Calculated properties

Compound & Symmetry & System & Functional & Result & lab value \\
\hline
Ga4NiY (112) surface & Cmcm & without spin polarization & DFT-r2SCAN & surface formation energy 1.1 J/m² & - \\
SnGa2MgAs4 (102) surface & I-4 & - & DFT-r2SCAN & surface formation energy 0.7 J/m² & - \\
InY5Te4 & Immm & - & r²SCAN+rVV10 & rigidity modulus 30 GPa; Young's modulus E 77 GPa & - \\
MgTiN2 & R32 & - & DFT-r2SCAN & formation energy from the elements -1.6 eV/atom & - \\
InPd6Ta & P4/mmm & - & DFT-r2SCAN & crystallographic density Dx 12.39 g cm⁻³; decomposition energy (negative if stable) 57 meV/atom; cohesive energy Ec 4.84 eV/atom; electronic density of states at the Fermi level N(EF) 0.26 per eV per atom & - \\
chalcopyrite BeGeP2 & - & - & DFT-r2SCAN & K0 91 GPa & - \\
ZrTi5C6 & C2/m & - & DFT-r2SCAN & net magnetic moment μ 0.0 μ_B/atom & - \\
In2TiO5 (indium titanate) & Pnma & Mn_In center & r²SCAN, against HSE06's band edges & position of the defect's donor level below E_CBM 1.48 eV; energy of the defect's acceptor level (E_VBM = 0) 2.96 eV; ionisation energy of the defect's deepest level with respect to the closer band edge 1.48 eV & - \\
NiGdSb2 & P4/nmm & - & DFT-r2SCAN & formation energy from the elements -0.7 eV/atom & - \\
NaCl-type calcium telluride & - & - & DFT-r2SCAN & formation energy from the elements -1.9 eV/atom & formation enthalpy -65 kcal/mol (NaCl type, 298 K) \\
Hf23PdN12 & Pmm2 & without spin polarization & DFT-r2SCAN & formation energy from the elements -1.3 eV/atom & - \\
Zn2CuPt & Pmmn & - & DFT-r2SCAN & mean atomic volume 13 Å³/atom & - \\
PdNiTe (100) surface & P4/nmm & without spin polarization & DFT-r2SCAN & surface formation energy 0.4 J/m² & - \\
MgNb2O6 (magnesium niobate) & P2_1/c & - & DFT-HSE06 & calculated minimum vertical gap between the valence and conduction bands 4.94 eV & MgNb2O6 (Pbcn): optical gap 4.2 eV (single crystal, 15 K, optical absorption edge) \\
Ta2Ni4O9 & P-3c1 & - & DFT-r2SCAN & rigidity modulus 75 GPa; Young's modulus E 200 GPa & - \\
Tb5PbTe4 & I4/m & - & r²SCAN+rVV10 & mean atomic volume 29 Å³/atom & - \\
Hf2PSe2 & R-3m & - & r²SCAN+D4 & mean atomic volume 22 Å³/atom & - \\
HfAsTe (011) surface & Immm & - & r²SCAN+rVV10 & surface formation energy 0.6 J/m² & - \\
GaMgAg2F7 & Imma & - & DFT-HSE06 & calculated energy band gap 3.8 eV & - \\
RhMn2Ti3 (0001) surface & P-3m1 & - & DFT-r2SCAN & vacuum work function 3.8 eV & - \\
Sc2CaO & R-3m & - & DFT-r2SCAN & K0 62 GPa & - \\
Al2TeO6 & P42/mnm & (110) surface & r²SCAN+U+rVV10 & semilocal ionization energy 8.46 eV; electron affinity at the semilocal level 5.37 eV & - \\
AgIrS2 & R-3m & (01-12) surface & DFT-r2SCAN & ionization energy 5.2 eV & - \\
ordered GaAs0.125P0.875 & F-43m & - & DFT-HSE06 & net magnetic moment μ 0.0 μ_B/atom & - \\
SiO2 & Cm & - & DFT-HSE06 & calculated minimum vertical gap between the valence and conduction bands 7.41 eV & SiO2 (P42/mnm): optical gap 8.75 eV (single crystal, 290 K, optical absorption threshold) \\
B2S2O9 & C2 & - & r²SCAN+rVV10 & crystallographic density Dx 2.82 g cm⁻³; decomposition energy (negative if stable) -54 meV/atom; cohesive energy Ec 5.15 eV/atom & - \\
CaZrP2 & R-3m & - & DFT-r2SCAN & formation energy from the elements -1.5 eV/atom & - \\
InSbSe & C2/m & - & DFT-HSE06 & calculated energy band gap 1.4 eV & - \\
Al3Bi5Br12 & R-3c & - & DFT-r2SCAN & formation energy from the elements -0.9 eV/atom & - \\
ZrNb2C3 & P-3m1 & - & DFT-r2SCAN & K0 284 GPa & - \\
padmaite (PdBiSe) & - & (211) slab & RPBE & surface formation energy 0.4 J/m² & - \\
CuLaTeS (11-1) surface & P2_1/c & - & r²SCAN+rVV10 & ionization energy 4.8 eV & - \\